crystal  space group  system  theory  remark  result  experiment
orthorhombic As$_{2}$Ga$_{3}$P  Imm2, No. 44  -  PBE+D3(BJ)  -  calculated minimum direct band gap 0.643 eV  -
orthorhombic PdPtSiSn  Pmc2$_{1}$, No. 26  constrained to the PtPdGeSi lattice  RPBE  -  average DOS within approximately ±0.2 eV of the Fermi level 0.230 states/eV per atom  -
HfO2  Pca21  -  r2SCAN  -  shear modulus (VRH average) 118.9 GPa; VRH-averaged elastic modulus E 302.8 GPa; Poisson's ratio ν$_{H}$ in the Hill approximation 0.274; longitudinal wave velocity of the polycrystalline aggregate 6.037 km/s; aggregate shear-wave velocity V$_{S}$ 3.369 km/s  HfO2 (P21/c): shear modulus = 109.2 GPa (powder, sonic resonance at room temperature); HfO2 (monoclinic, P21/c): Young's modulus = 240 GPa (298 K); HfO2 (phase not stated): Poisson's ratio = 0.25 (bulk value)
hexagonal Co$_{3}$Cu$_{5}$  P-6m2, No. 187  -  SevenNet-0 (machine-learned potential)  -  formation energy per atom 0.35 eV per atom  -
monoclinic AsNbP$_{3}$W  Cm, No. 8  biaxially strained by +2.4% in the (001) plane  PBE  -  calculated E$_{gap}$ 0.00 eV  -
orthorhombic Pt$_{3}$Sn$_{2}$Zn$_{3}$  Pmm2, No. 25  -  PBEsol  doubtful: it includes the strain energy of another functional's geometry  formation energy per atom -0.24 eV per atom  -
cubic caesium silver antimony bromide  -  -3% (001) biaxial strain, out-of-plane dimension fixed  r2SCAN  -  strain energy per atom 14.31 meV atom⁻¹; half-trace of the in-plane stress tensor (compression negative) -2.317 GPa  -
CsCl-type CdLa  Pm-3m  -  rev-vdW-DF2  -  average DOS within approximately ±0.2 eV of the Fermi level 1.348 states/eV per atom; average v$_{F}$ 3.146 10⁵ m/s  -
tetragonal AuFe$_{6}$Pt  P4/mmm, No. 123  -  PBEsol  -  min. optical phonon freq. at Γ (imag. as negative) 93.03 cm-1  -
Ruddlesden-Popper distrontium stannate  I4/mmm, No. 139  -  PET-OMat-S (machine-learned potential)  -  atomic volume 15.4 Å³ per atom  -
Ba2CoGaF9  P21  -  r2SCAN  -  maximum local spin moment 2.750 μ_B  -
Zn3P2  Pn-3m  at 4 GPa  PBE  -  a 5.611 Å; mass density 4.852 g cm⁻³; mean NN distance 2.430 Å; minimum distance from P to its nearest neighbors 2.430 Å; maximum first-shell bond length around phosphorus 2.430 Å; relative volume change -4.854 %  Zn3P2 (tetragonal, P42/nmc) at ambient pressure: density = 4.55 g/cm³ (286 K)
CaGeCO  P3m1  -  PBE  -  average DOS within approximately ±0.2 eV of the Fermi level 0.986 states/eV per atom; average v$_{F}$ 1.680 10⁵ m/s  -
germanium(II) selenide  -  isolated sheet, in-plane ε$_{xx}$ = ε$_{yy}$ = +0.75%  WC  -  directionally averaged hole effective mass (harmonic mean) 0.235 m0  -
cubic Br$_{2}$Lu  Fm-3m, No. 225  -  PET-OMAD-S (machine-learned potential)  -  formation energy per atom -1.28 eV per atom  -
trigonal Al$_{3}$As$_{2}$P  P3m1, No. 156  constrained to the Ga$_{3}$PAs$_{2}$ lattice  GFN1-xTB (tight binding)  -  compression modulus 42 GPa  -
Sr2AgGaO4  P4/mmm  +4.5% shear strain between [110] and [001]  PBE  -  strain energy per atom 1.520 meV atom⁻¹; tangential stress 0.714 GPa  -
hexagonal titanium  P6/mmm, No. 191  -  LDA (VWN)  doubtful: the average over energy may be far from the value at the Fermi level itself, and can even change the other way  average DOS within approximately ±0.2 eV of the Fermi level 1.002 states/eV per atom  -
tetragonal CoCu$_{2}$Ti  P4mm, No. 99  +1.5% (001) biaxial strain, out-of-plane dimension fixed  LDA  -  calculated E$_{gap}$ 0.00 eV  -
HfNbNO3  P21  -  MACE-MPA-0 (machine-learned potential)  -  shear modulus (VRH average) 79.93 GPa; VRH-averaged elastic modulus E 207.5 GPa; Poisson's ratio ν$_{H}$ in the Hill approximation 0.298; longitudinal wave velocity of the polycrystalline aggregate 5.906 km/s; aggregate shear-wave velocity V$_{S}$ 3.169 km/s; θ$_{D}$ from elastic constants 465.5 K  -
SiSn  P63mc  -  HSE06  -  calculated minimum direct band gap 0.780 eV  -
cuprite (red copper oxide)  -  -  r2SCAN  -  a 4.258 Å; mass density 6.157 g cm⁻³; mean NN distance 1.844 Å; minimum distance from Cu to its nearest neighbors 1.844 Å; maximum first-shell bond length around copper 1.844 Å  a = 4.267 Å (cuprite), density = 6 g/cm³ (293 to 298 K)
trigonal Ag$_{2}$Al$_{3}$  P-3m1, No. 164  -1.5% uniaxial strain parallel to [0001]  r2SCAN  -  a 4.366 Å; unit-cell parameter c 5.292 Å; mass density 5.638 g cm⁻³; mean NN distance 2.564 Å; minimum distance from Al to its nearest neighbors 2.536 Å; maximum first-shell bond length around aluminum 3.130 Å  -
cubic Au$_{2}$F$_{6}$InSc  Fm-3m, No. 225  -  LDA  -  average DOS within approximately ±0.2 eV of the Fermi level 0.355 states/eV per atom  -